Computed values

Formula & Symmetry & System & measured & Functional & Remark & Result \\
\hline
Mg2SiGeO6 & C2/m & - & - & WC & - & atomic volume 8.8 Å3/atom \\
YHSe$_{2}$ & No. 11 & - & - & PET-OMAD-S+D3(BJ) (machine-learned potential) & - & formation energy per atom -1.15 eV/atom \\
CaLaAgCu & F-43m & - & - & r²SCAN-L & - & atomic volume 25.0 Å3/atom \\
K2CdThTeS3 & Pm & - & - & r²SCAN & - & theoretical density 4.523 g/cm3; average distance from each atom to its closest neighbor 2.891 angstrom; a 7.615 angstrom; cell length b 4.193 angstrom; c-axis lattice parameter 7.943 angstrom; lattice angle β of the conventional cell 110.7 ° \\
cubic distrontium silicide & No. 225 & - & Sr2Si (Pnma): volume 33.35 Å³/atom (diffraction) & DFT-LDA & - & atomic volume 34.6 Å3/atom \\
Pd$_{2}$Ba & No. 191 & - & - & PET-OMat-S (machine-learned potential) & - & lowest zone-center optical phonon frequency (negative if imaginary) 70.59 cm⁻¹ \\
Bi2Te3-type indium sesquitelluride & No. 166 & - & In2Te3 (F-43m): volume 35.18 Å³/atom (diffraction) & DFT-LDA & - & atomic volume 29.3 Å3/atom \\
Ba2Zn2OSe2F2 & I4/mmm & - & - & r²SCAN+D4 & - & formation energy per atom -2.40 eV/atom \\
GaHgCl$_{4}$ & No. 2 & - & - & r²SCAN+D3(BJ) & without LO-TO splitting & ω$_{max}$(Γ) 393 cm⁻¹ \\
PbMgS$_{2}$ & No. 12 & - & - & GGA-PBEsol & - & calculated band gap E$_{g}$ 1.08 eV \\
Mg$_{2}$Si$_{2}$As$_{3}$P & No. 5 & - & - & r²SCAN & - & polycrystalline longitudinal elastic wave velocity v$_{l}$ 5.898 km/s; v$_{t}$ (polycrystal) 3.207 km/s; elastic Debye temperature θ$_{D}$ 376.3 K \\
Al2BNP2 & Cm & on the lattice of Ga2BNP2 & - & r²SCAN+D4 & - & calculated band gap E$_{g}$ 0.73 eV \\